Computed values

With AM05, we obtain for delafossite ScCuO2 (space group R-3m) (at 1.5 GPa) a calculated band gap of 2.30 eV. Experiment gives ScCuO2 (3-layer polytype, R-3m) at ambient pressure an optical gap of 3.88 eV (powder, UV-vis absorption spectra).
Calculations on Li2TaNbO6 (lithium tantalum niobium oxide) (space group P4/m) with GW (G₀W₀@PBE) yield a calculated band gap of 3.08 eV.
Calculations on Ga2SeS (space group P63mc) with HSE06@PBE yield a calculated band gap of 1.94 eV.
With PBEsol, we obtain for HgCd2Zn2S5 (mercury cadmium zinc sulfide) (space group R3m) (+2% isotropic strain within the (0001) plane) a calculated band gap of 0.56 eV.
With LDA (VWN), we obtain for 2H-WSe2 (space group P63/mmc) (-0.75% biaxial strain in the (0001) plane) a calculated band gap of 0.83 eV. Experiment gives unstrained WSe2 (P63/mmc) a band gap of 1.35 eV (295 K, optical absorption and photoresponse).
Calculations on SrAg4AsSb (space group R3m) with PBE+D4 yield a calculated band gap of 0.00 eV.
Calculations on Li4AgCuAs2 (lithium silver copper arsenide) (space group R3m) (keeping the Li4AgCuSb2 lattice) with LDA yield a calculated band gap of 0.00 eV.
With PBEsol, we obtain for HfO6PbSrTi (space group Pmm2) (uniaxial strain ε = -2.4% along [100]) a calculated band gap of 2.35 eV.